VSn3S7Se in P3m1, under biaxial strain of -1% in the (0001) plane | rVV10 | cell length a: 3.650 Å | length of lattice vector c: 23.37 Å | mass per unit volume: 4.376 g cm⁻³ | average nearest-neighbour interatomic distance: 2.574 Å | distance from tin to the closest atom in its first coordination shell: 2.596 Å | longest Sn bond length in the first coordination shell: 2.705 Å
Ge3Si3C4 in R3m, at 2 GPa | r2SCAN+rVV10 | cell length a: 2.901 Å | length of lattice vector c: 52.57 Å | mass per unit volume: 4.554 g cm⁻³ | average nearest-neighbour interatomic distance: 1.969 Å | distance from carbon to the closest atom in its first coordination shell: 1.746 Å | longest C bond length in the first coordination shell: 1.973 Å
TiRuBr6 in P-31m | r2SCAN+rVV10 | cell length a: 6.473 Å | length of lattice vector c: 5.985 Å | mass per unit volume: 4.804 g cm⁻³ | average nearest-neighbour interatomic distance: 2.517 Å | distance from ruthenium to the closest atom in its first coordination shell: 2.516 Å | longest Ru bond length in the first coordination shell: 2.516 Å
brookite TiO2 in Pbca, +1.5% uniaxial strain along [100] | DFT (r2SCAN) | cell length a: 5.227 Å | cell length b: 9.135 Å | length of lattice vector c: 5.439 Å | mass per unit volume: 4.085 g cm⁻³ | average nearest-neighbour interatomic distance: 1.895 Å | distance from oxygen to the closest atom in its first coordination shell: 1.876 Å; vs experiment: TiO2 (Pbca): a = 5.138 Å (single crystal, 298 K, single-crystal X-ray diffraction, on the paper's own axes); unstrained TiO2 (brookite, Pbca): density 4.17 g/cm³ (given as relative density)
Au2CuSn in Fm-3m | DFT (r2SCAN) | cell length a: 6.572 Å | mass per unit volume: 13.48 g cm⁻³ | average nearest-neighbour interatomic distance: 2.846 Å
Y2Pt3PdGa2 in P3m1 | DFT (r2SCAN) | cell length a: 4.349 Å | length of lattice vector c: 9.111 Å | mass per unit volume: 11.23 g cm⁻³ | average nearest-neighbour interatomic distance: 2.693 Å
KSrGeO3F in P-6m2 | DFT (r2SCAN) | cell length a: 5.797 Å | length of lattice vector c: 4.607 Å | mass per unit volume: 3.299 g cm⁻³ | average nearest-neighbour interatomic distance: 2.030 Å
CF2OS in P2_1/c | rVV10 (remark: doubtful) | cell length a: 5.717 Å | length of lattice vector c: 6.478 Å
InAlAsSb in Pmmn | DFT (PBEsol) | cell length a: 5.031 Å | cell length b: 5.624 Å | length of lattice vector c: 6.285 Å | mass per unit volume: 6.322 g cm⁻³ | average nearest-neighbour interatomic distance: 2.820 Å
Ga4AlInN6 in R3 | hybrid DFT (HSE06) | cell length a: 5.593 Å | length of lattice vector c: 15.69 Å | mass per unit volume: 5.915 g cm⁻³ | average nearest-neighbour interatomic distance: 1.937 Å | distance from gallium to the closest atom in its first coordination shell: 1.938 Å | longest Ga bond length in the first coordination shell: 1.995 Å
Pd2TeSeO6 in Cm | rVV10 | cell length a: 8.128 Å | cell length b: 7.115 Å | length of lattice vector c: 6.468 Å | mass per unit volume: 5.671 g cm⁻³ | average nearest-neighbour interatomic distance: 1.883 Å | conventional unit cell angle β: 126.2 degrees
CoNiInSb in Pmma | DFT (PBEsol) | cell length a: 4.986 Å | cell length b: 3.949 Å | length of lattice vector c: 6.796 Å | mass per unit volume: 8.792 g cm⁻³ | average nearest-neighbour interatomic distance: 2.531 Å | distance from nickel to the closest atom in its first coordination shell: 2.493 Å
C6H6N2O2 in Pna2_1, at 4 GPa | HSE06+D3 | cell length a: 13.56 Å | cell length b: 11.10 Å | length of lattice vector c: 3.331 Å | mass per unit volume: 1.830 g cm⁻³ | average nearest-neighbour interatomic distance: 1.134 Å | distance from nitrogen to the closest atom in its first coordination shell: 1.015 Å; vs experiment: C6H6N2O2 (Pna21): a = 13.467, b = 11.722, c = 3.737 Å (100 K, diffraction, on the paper's own axes)
CaIn2Te4 in I422, under biaxial strain of -3% in the (001) plane | hybrid DFT (HSE06) | cell length a: 7.986 Å | length of lattice vector c: 7.159 Å | mass per unit volume: 5.674 g cm⁻³ | average nearest-neighbour interatomic distance: 2.889 Å | distance from indium to the closest atom in its first coordination shell: 2.803 Å | longest In bond length in the first coordination shell: 2.803 Å
HfZrS2Te2, 2D sheet, uniaxially strained in-plane by +1%, normal to a shortest lattice vector | DFT (r2SCAN) | cell length a: 3.804 Å | cell length b: 6.665 Å | average nearest-neighbour interatomic distance: 2.661 Å | thickness t measured between outermost atomic centres: 3.743 Å | distance from sulfur to the closest atom in its first coordination shell: 2.540 Å | longest S bond length in the first coordination shell: 2.587 Å
Pb4SnSe2Te3 in R3m, at 4 GPa | hybrid DFT (HSE06) | cell length a: 4.373 Å | length of lattice vector c: 53.55 Å | mass per unit volume: 8.360 g cm⁻³ | average nearest-neighbour interatomic distance: 3.068 Å | distance from selenium to the closest atom in its first coordination shell: 3.016 Å | longest Se bond length in the first coordination shell: 3.038 Å
MoH3F3 in R3m, at 8 GPa | HSE06+D3 | cell length a: 6.323 Å | length of lattice vector c: 4.675 Å | mass per unit volume: 4.799 g cm⁻³ | average nearest-neighbour interatomic distance: 1.758 Å | distance from fluorine to the closest atom in its first coordination shell: 2.057 Å | longest F bond length in the first coordination shell: 2.137 Å
Ta8Co in I4/mmm, -3% biaxial strain in the (001) plane | DFT (r2SCAN) | cell length a: 9.343 Å | length of lattice vector c: 3.430 Å | mass per unit volume: 16.71 g cm⁻³ | average nearest-neighbour interatomic distance: 2.755 Å | distance from cobalt to the closest atom in its first coordination shell: 2.737 Å | longest Co bond length in the first coordination shell: 2.737 Å
Ta11W in Cmmm | DFT (r2SCAN) | cell length a: 4.660 Å | cell length b: 13.98 Å | length of lattice vector c: 6.591 Å | mass per unit volume: 16.81 g cm⁻³ | average nearest-neighbour interatomic distance: 2.830 Å
Ga4Al3P3Sb4 in R3m | DFT (r2SCAN) | cell length a: 4.148 Å | length of lattice vector c: 71.23 Å | mass per unit volume: 4.411 g cm⁻³ | average nearest-neighbour interatomic distance: 2.474 Å
TaGe2 in Pnma | DFT (r2SCAN) | cell length a: 6.483 Å | cell length b: 3.486 Å | length of lattice vector c: 8.940 Å | mass per unit volume: 10.72 g cm⁻³ | average nearest-neighbour interatomic distance: 2.629 Å | distance from tantalum to the closest atom in its first coordination shell: 2.658 Å; vs experiment: TaGe2 (CrSi2 type, P6222): density 11.392 g/cm³ (X-ray density)
GaAl3N2P2 in P3m1 | DFT (r2SCAN) | cell length a: 3.501 Å | length of lattice vector c: 11.53 Å | mass per unit volume: 3.264 g cm⁻³ | average nearest-neighbour interatomic distance: 2.062 Å | distance from aluminum to the closest atom in its first coordination shell: 1.894 Å | longest Al bond length in the first coordination shell: 2.349 Å
MgCd2ZnTe4 in Pmm2 | hybrid DFT (HSE06) | cell length a: 4.539 Å | cell length b: 9.106 Å | length of lattice vector c: 6.432 Å | mass per unit volume: 5.153 g cm⁻³ | average nearest-neighbour interatomic distance: 2.741 Å
YPb2TaO6 in I4/m, at 6 GPa | hybrid DFT (HSE06) | cell length a: 5.742 Å | length of lattice vector c: 8.359 Å | mass per unit volume: 9.402 g cm⁻³ | average nearest-neighbour interatomic distance: 2.121 Å | mean Y-site bond distance (CN = 6): 2.206 Å